Computed values

Within r²SCAN, Ta4NbMo3 (Pmmm) is found to have a lattice constant a of 3.237 Å, a lattice constant b of 4.580 Å and a lattice constant c of 9.157 Å.
Within r²SCAN, a (001) slab of Pt5Ni4 (C2/m, #12) (thickness t = 7.6 Å) is found to have a work function of 4.77 eV.
A Sn-on-Bi substitution in Y2Ge2Bi (P4/mbm, #127) (1/6 substitution) was studied in r2SCAN+SOC, where its density of states within about 0.4 eV of the Fermi level equals 0.473 states/eV per atom.
Within rMS-RPBEl, a neutral Pt self-interstitial in Ti3Pt4Si4 (C2/m, #12) (supercell size: 33 atoms, reference: pure elements) (remark: doubtful: it includes the strain energy of another functional's geometry) is found to have a defect formation energy of 1.30 eV.
Within GGA-PBEsol, the (10-10) surface of TaZn3 (P63/mmc) (11.9 Å film) is found to have a surface energy of 2.04 J/m2.
Within r²SCAN, Pt2Zn3Ge2 (P63/mmc, #194) is found to have a lattice constant a of 4.209 Å and a lattice constant c of 15.09 Å.
vanadium ditelluride (VTe2) (R3m, #160) was studied in rev-vdW-DF2, where its energy of formation equals -0.30 eV/atom.
Within GGA-PBEsol, a Zn-on-Ga substitution (10-fold site) in ScIr2Ga4 (R-3m, #166) (1/16 substitution) is found to have a substitution energy of 0.51 eV.
Hf4RhIn (P4/mmm, #123) was studied in r²SCAN, where its volume equals 20.3 Å³/atom.
A S-on-N substitution (site 2 of 8) in ScInN2 (R3m, #160) (1/24 substitution) was studied in r2SCAN+D3(BJ)-ATM (remark: doubtful: the cell isn't fully relaxed), where its computed widest gap near the Fermi level equals 1.119 eV and its computed gap between filled and empty levels equals 0.000 eV.
A Hg-on-Zn substitution in SrPt2ZnIn (I-4m2, #119) (1/5 substitution) was studied in WC, where its density of states within about 0.4 eV of the Fermi level equals 0.432 states/eV per atom.
A neutral Co-on-Ge antisite in Ba3Co4Ge4 (I-43m) (33-atom cell) was studied in r²SCAN (remark: doubtful: the cells may be in different spin or electronic states, so their differences needn't come from the stated change), where its density of states within about 0.4 eV of the Fermi level equals 0.618 states/eV per atom.
CuAu-ordered CuInS2 (P-4m2) was studied in MACE-MPA-0 (machine-learned potential), where its shear modulus (Hill average) equals 22.99 GPa, its Young's modulus (Hill average) equals 61.38 GPa, its elastic constant C11 equals 104.8 GPa, its elastic constant C12 equals 32.40 GPa, its elastic constant C13 equals 51.85 GPa and its elastic constant C33 equals 76.40 GPa.
Within r2SCAN0, As substituting for N in RbVN2 (Fd-3m) (1 in 16) is found to have a computed widest gap near the Fermi level of 1.609 eV and a computed gap between filled and empty levels of 1.609 eV.
Within r²SCAN, a Mo-on-W substitution in Nb4WC2N3 (P-6m2, #187) (1/4 substitution) is found to have a substitution energy of -0.10 eV.
When undoped ZrO2 (tetragonal, P42/nmc) is measured, the band gap is 5.8 eV. Within GGA-PBEsol, an Ag-on-Zr substitution in zirconium dioxide (ZrO2) (P42/nmc, #137) (1/8 substitution) is found to have a computed widest gap near the Fermi level of 2.905 eV and a computed gap between filled and empty levels of 0.150 eV.
A Te-on-Sb substitution in Cs2K2ZnSb2 (R-3m, #166) (1/8 substitution) was studied in HSE, where its substitution energy equals -0.24 eV.
Within HSE, a N-on-C substitution (site 2 of 6) in Al4Hf2ZrC6 (R3m, #160) (1/24 substitution) (remark: doubtful: it includes the strain energy of another functional's geometry) is found to have a substitution energy of -3.54 eV.
The (110) surface of MgSiO3 post-perovskite (Cmcm) (5.2 Å film) was studied in PBEsol+D3(BJ) (remark: doubtful: it includes the strain energy of another functional's geometry), where its surface energy equals 1.92 J/m2.
The (110) surface of Hf4ZrC5 (I4/m) (10.3 Å film) was studied in HSEsol, where its computed band gap equals 0.00 eV.
Within HSE06+D3(BJ), Nb8Se3S (I4mm, #107) is found to have a computed band gap of 0.00 eV.
Cs3RbGd4Se8 (R-3m, #166) was studied in PET-OMat-S (machine-learned potential), where its elastic constant C44 equals 19.82 GPa, its highest zone-centre vibration of the computed cell equals 158.6 cm⁻¹, its energy of mixing from RbGdSe2 and CsGdSe2 in the R-3m structure equals 3.170 meV/atom, its Poisson's ratio (Hill average) equals 0.249, its longitudinal speed of sound in a polycrystal equals 3.335 km/s and its transverse speed of sound in a polycrystal equals 1.927 km/s.
A (001) slab of Ta5Ru6Pt (Immm, #71) (thickness t = 12.7 Å) was studied in r²SCAN, where its density of states within about 0.2 eV of the Fermi level equals 0.618 states/eV per atom.
Within EAM (force field), TiPdNiAl (F-43m, #216) (remark: without LO-TO splitting) is found to have a top optical phonon of 234 cm-1.
Within mBEEF, a (11-20) slab of Li6AsSb (P-6m2, #187) (thickness t = 6.7 Å) is found to have an ionization energy of 4.41 eV.
Within PET-OMAD-S (machine-learned potential), SnGePb3Si3 (Cm, #8) is found to have a shear modulus (Hill average) of 19.02 GPa, a Young's modulus (Hill average) of 50.20 GPa, a highest zone-centre vibration of the computed cell of 381.9 cm⁻¹, a Poisson's ratio (Hill average) of 0.320, a longitudinal speed of sound in a polycrystal of 3.353 km/s and a transverse speed of sound in a polycrystal of 1.725 km/s.
A Pd-on-Pt substitution in Zr3Pt2AuAl3 (P31m, #157) (1/6 substitution) was studied in optB88-vdW, where its density of states within about 0.4 eV of the Fermi level equals 0.554 states/eV per atom.
Experiment gives Al0.8In0.2N (alloy, P63mc) a band gap of 4.44 eV (film, in the basal plane, 300 K, spectroscopic ellipsometry). A (100) slab of InAl4N5 (I-4, #82) (thickness t = 14.2 Å) was studied in HISS, where its computed smallest direct gap equals 2.811 eV.
Within PET-OMat-S (machine-learned potential), Pd3Au3Ag3In4Sn2 (R3, #146) is found to have an energy of formation of -0.22 eV/atom.
The (100) surface of Na2PtTe2 (Cmc21) (7.8 Å film) was studied in r²SCAN, where its computed smallest direct gap equals 1.210 eV.
Within r2SCAN+D3(BJ), a Rh-on-Ta substitution (site 1 of 2) in 6R-tantalum diselenide (1/8 substitution) is found to have a substitution energy of 1.04 eV.
Within r²SCAN, the neutral Ga vacancy in ZrNi4Ga (F-43m, #216) (24-atom supercell) is found to have a mean outward shift of the defect site's first shell of neighbours of -0.015 Å and a largest shift of a host atom of 0.152 Å.